Calculated properties

Q: What does GGA-PBE give for Al4 Ni3 Rh1 (Im-3m)?
A: The Poisson's ratio (Hill average) is 0.344.

Q: What does PBE+D3(BJ) give for ZnO (F-43m)?
A: The Poisson's ratio (Hill average) is 0.371, the longitudinal speed of sound in a polycrystal is 5.776 km/s, the transverse speed of sound in a polycrystal is 2.617 km/s and the elastic Debye temperature is 383.3 K.
Experimentally, ZnO (P63mc) has a longitudinal speed of sound of 6.33 km/s and a transverse speed of sound of 2.72 km/s. Experimentally, ZnO (hexagonal, P63mc) has a Poisson's ratio of 0.358 (polycrystal, 293 K). Experimentally, ZnO (wurtzite, P63mc) has a Debye temperature of 415.8 K (single crystal, 293 K, from elastic constants, ultrasonic pulse).

Q: What does GGA-PBE give for Cl6 K2 W1 (Fm-3m)?
A: The Poisson's ratio (Hill average) is 0.298, the longitudinal speed of sound in a polycrystal is 2.558 km/s, the transverse speed of sound in a polycrystal is 1.371 km/s and the elastic Debye temperature is 150.7 K.

Q: What does r²SCAN give for alpha-Sn (Fd-3m)?
A: The Poisson's ratio (Hill average) is 0.256, the Vickers hardness (empirical estimate) is 3.783 GPa, the longitudinal speed of sound in a polycrystal is 3.701 km/s, the transverse speed of sound in a polycrystal is 2.121 km/s and the elastic Debye temperature is 213.6 K.
Experiment gives it a Debye temperature of 210 K (gray). Experiment gives Sn (I41/amd) a longitudinal speed of sound of 3320 m/s (298 K, rolled) and a transverse speed of sound of 1.67 km/s (polycrystal, 295 K). Experiment gives Sn (bct, I41/amd) a Vickers hardness of 0.049 GPa (annealed). Experiment gives Sn (beta (white tin), I41/amd) a Poisson's ratio of 0.33.

Q: What does optB86b-vdW give for rock-salt InN (Fm-3m) (on the lattice of ScN)?
A: The Poisson's ratio (Hill average) is 0.294, the longitudinal speed of sound in a polycrystal is 7.117 km/s, the transverse speed of sound in a polycrystal is 3.846 km/s and the elastic Debye temperature is 569.0 K.
In the lab, unstrained InN (P63mc) shows a Debye temperature of 660 K (calorimetric, fit over narrow temperature range, heat capacity Debye fit).

Q: What does GGA-PBEsol give for Mg1 Pb3 (Pm-3m)?
A: The Poisson's ratio (Hill average) is 0.378, the longitudinal speed of sound in a polycrystal is 2.547 km/s, the transverse speed of sound in a polycrystal is 1.127 km/s and the elastic Debye temperature is 124.8 K.

Task: estimate the GGA-PBE result for rock salt SrO.
Answer: Poisson's ratio (Hill average) 0.225, longitudinal speed of sound in a polycrystal 5.707 km/s, transverse speed of sound in a polycrystal 3.399 km/s and elastic Debye temperature 430.1 K
In experiments on it, the Poisson's ratio is 0.21 (cubic, 293 K, polycrystal average from single-crystal data), the longitudinal speed of sound is 5.761 km/s (240 K, Hill average of single-crystal elastic constants), the transverse speed of sound is 3.435 km/s (rock salt, single crystal, 298 K, Hill average from single-crystal constants, ultrasonic pulse) and the Debye temperature is 437.8 K (rock salt, 298 K, from elastic constants, Hill average of single-crystal elastic constants, ultrasonic pulse).

Task: estimate the GGA-PBEsol result for zinc blende Si0.5Ge0.5 (remark: doubtful).
Answer: Poisson's ratio (Hill average) 0.220

Task: estimate the GGA-PBEsol result for zinc blende GaAs (F-43m).
Answer: Poisson's ratio (Hill average) 0.243, Vickers hardness (empirical estimate) 6.533 GPa, longitudinal speed of sound in a polycrystal 4.904 km/s, transverse speed of sound in a polycrystal 2.858 km/s and elastic Debye temperature 333.5 K
Measurements on it find a Poisson's ratio of 0.24, a microindentation hardness of 721 kgf/mm², a longitudinal speed of sound of 5.09 km/s (298 K), a transverse speed of sound of 3.35 km/s (300 K) and a Debye temperature of 344 K (cubic).

Q: What does GGA-PBEsol give for beta-GaN?
A: The Poisson's ratio (Hill average) is 0.264, the Vickers hardness (empirical estimate) is 15.66 GPa, the longitudinal speed of sound in a polycrystal is 7.327 km/s, the transverse speed of sound in a polycrystal is 4.152 km/s and the elastic Debye temperature is 608.0 K.
Experiment gives it a Knoop hardness of 1830 kgf/mm² (zincblende). Experiment gives GaN (P63mc) a Poisson's ratio of 0.23 (biaxial strain, survey of literature data, x-ray lattice strain), a longitudinal speed of sound of 7.799 km/s (single crystal, average of measured single-crystal elastic constants), a transverse speed of sound of 4.44 km/s (from the single-crystal elastic constants) and a Debye temperature of 600 K (298 K).

Q: What does PET-OMat-S (machine-learned potential) give for Fe1 Ga4 (Im-3m)?
A: The Poisson's ratio (Hill average) is 0.281, the longitudinal speed of sound in a polycrystal is 4.797 km/s, the transverse speed of sound in a polycrystal is 2.649 km/s and the elastic Debye temperature is 339.7 K.

Q: What does GGA-PBEsol give for Cd2 O7 V2 (Fd-3m)?
A: The Poisson's ratio (Hill average) is 0.293, the longitudinal speed of sound in a polycrystal is 7.200 km/s, the transverse speed of sound in a polycrystal is 3.893 km/s and the elastic Debye temperature is 579.7 K.